DFT results

Formula; Symmetry; System; Functional; Remark; Result; experimental value
zinc-blende GaP; F-43m; (110) surface, 3.9 Å film; HSE06@PBE; -; calculated band gap 2.6 eV; bulk GaP (F-43m): band gap 2.35 eV (an indirect gap, at 1.3 K)
ordered MoS0.5Te1.5; P3m1, #156; -; rev-vdW-DF2; -; "lattice parameter a 3.439 Å; c lattice constant 13.61 Å"; -
In4AlSb5; Cm; -; PBEsol; -; volume per atom 33 Å3/atom; -
K4ZnP2(11-20) surface; R-3m, #166; 5.7 Å thick film; r²SCAN; -; ionization potential 2.0 eV; -
Li3AgH4F8; R-3m, #166; -; PBEsol; -; "C44 7.51 GPa; mixing enthalpy with respect to R-3m AgHF2 and R-3m LiHF2 27.37 meV per atom"; -
GeBiSb3Te7; P3m1, #156; neutral vacant Te site (site 5 of 7), relative to the pure elements, supercell of 36 atoms; LDA; doubtful: it includes the strain energy of another functional's geometry; defect formation energy 2.3 eV; -
NaCl-type barium monoselenide(0 0 1) surface; -; 6.6 Å thick film; HSE06@PBE; -; electron affinity 1.8 eV; BaSe (cubic, Fm-3m): electron affinity 0.95 eV (298 K)
ZrSiC2; R3m, #160; -; PBEsol; doubtful: it includes the strain energy of another functional's geometry; formation energy 0.0 eV/atom; -
Cu2ScGaO4; P-3m1; Zn substituting for Ga, 1 in 4; PBEsol; doubtful: it includes the strain energy of another functional's geometry; substitutional energy 1.7 eV; -
ZnSnAsSb(11-20) surface; R3m, #160; 4.3 Å thick film; PW91; doubtful: it includes the strain energy of another functional's geometry; surface energy 0.4 J/m2; -
FeTi2S4(0 0 1) surface; C2/m, #12; 15.2 Å thick film; SevenNet-0 (machine-learned potential); -; surface energy 1.3 J/m2; -
GeSi2N4(0 1 0) surface; P2_1/m, #11; 4.4 Å thick film; HSE03; -; calculated minimum direct energy gap 1.603 eV; -
anatase-type zirconium(IV) oxide(1 1 0) surface; -; 5.7 Å thick film; PBE; -; ionization potential 6.7 eV; -
RuNiGe2(1 0 0) surface; P2_1, #4; 9.5 Å thick film; PBE+rVV10L; -; density of states within about 0.2 eV of the Fermi energy 0.558 states/eV per atom; -
L11 NiCu; R-3m; (10-10) surface, 3.6 Å film; PBE; -; "density of states within about 0.2 eV of the Fermi energy 1.277 states/eV per atom; spin polarization near the Fermi level -69.50 %; maximum site-projected spin moment 0.659 Bohr magnetons"; -
zinc-blende gallium mononitride(1 1 0) surface; -; 8.1 Å thick film; HSE06@PBE; -; ionization potential 6.6 eV; "GaN (P63mc): ionisation energy 7.5 eV (p-type; sum of electron affinity and band gap)"
ordered Cd0.5Zn0.5C2N2S2; I-4, #82; neutral N-on-S antisite defect, relative to the pure elements, supercell of 28 atoms; MACE-MPA-0 (machine-learned potential); doubtful: it relaxed to a cell whose proportions differ from the given one's by over 8%; defect formation energy 1.3 eV; -
WTiO4; Cm, #8; -; r²SCAN; -; average bond length from W to its 6 closest atoms 1.998 Å; -
baddeleyite titanium(IV) oxide(1 0 0) surface; -; 14.1 Å thick film; rev-vdW-DF2; -; electron affinity 5.6 eV; TiO2 (rutile, P42/mnm): electron affinity 3.9 eV (approximate)
trirutile iron(III) tellurate; -; -; PET-OMat-S (machine-learned potential); not the ground state; volume per atom 11 Å3/atom; volume 10.69 Å³/atom (diffraction)
PdInSn; P3m1, #156; neutral Sn-on-In antisite defect, relative to the pure elements, supercell of 27 atoms; r²SCAN; doubtful: it includes the strain energy of another functional's geometry; defect formation energy 0.1 eV; -
6H-zinc monosulfide; -; -; r²SCAN; -; volume per atom 20 Å3/atom; ZnS (8-layer polytype, P63mc): volume 19.71 Å³/atom (diffraction)
Ga3Te2Se; Cm, #8; two-dimensional (2D) nanosheet, thickness 1 layer; PBEsol+D3(BJ); -; ionization potential 5.2 eV; -
InBi (indium monobismuthide); P4/nmm, #129; -; r²SCAN+D3(BJ); -; density of states within about 0.4 eV of the Fermi energy 0.279 states/eV per atom; -
KNaSb2O6; R3; -; PBEsol; -; "aggregate shear-wave velocity VS 2.655 km/s; θD from the mean sound velocity 360.1 K"; -
PbSn4Se5; I4/mmm, #139; -; PBEsol; without LO-TO splitting; ω_max(Γ) 143 cm-1; -
alpha-germanium(II) telluride(11-20) surface; -; 10.4 Å thick film; PET-MAD-S 1.6 (machine-learned potential); -; surface energy 0.4 J/m2; -
Fe9Co7; Pm-3m, #221; Zn at the Co position (site 3 of 3), substitution level 1/14; PBE; -; "lattice parameter a 5.717 Å; ⟨d⟩ from the doped site to its 8 NNs 2.510 Å; change in cell volume per atom 0.504 %"; -
ordered Hf0.5Ti0.5C; Pmmn, #59; Mo at the Ti position, substitution level 1/8; PBEsol; -; density of states within about 0.4 eV of the Fermi energy 0.222 states/eV per atom; -
Ge2Si9C; P3m1, #156; neutral Si-on-Ge antisite defect (site 2 of 2), 48-atom host supercell; PW91; -; calculated energy separation between the highest filled and lowest empty states 0.000 eV; -
beta-Ge3N4; P63/m; neutral N vacancy (site 1 of 2), 28-atom cell; HSEsol; doubtful; "M_tot per cell 0.250 Bohr magnetons; maximum site-projected spin moment 0.036 Bohr magnetons"; -
HfPtSi2(0 1 0) surface; Pmc2_1, #26; 13.6 Å thick film; PBE; -; density of states within about 0.2 eV of the Fermi energy 0.560 states/eV per atom; -